First-principles data

Pd3Ni4Ge4Si in I4mm, tetragonal (+2% isotropic strain within the (001) plane) was studied in WC, where its mean atomic volume equals 14.1 Å^3/atom. MnBiS2Cl in C2/m, monoclinic was studied in SevenNet-0 (machine-learned potential), where its mean atomic volume equals 22.9 Å^3/atom. In experiments on MnBiS2Cl (Pnma), the volume is 22.68 Å³/atom (diffraction).